{"compound": "defect chalcopyrite mercury thiogallate", "space_group": "I-4", "method": "r2SCAN+D3(BJ)", "volume [Å³/atom]": 22.6, "experiment": "volume 22.21 Å³/atom (diffraction)"}
{"compound": "infinite-layer CaCuO2", "system": "biaxial ε∥ = -1%, (100) plane", "method": "PET-OMat-S (machine-learned potential)", "volume [Å³/atom]": 11.9}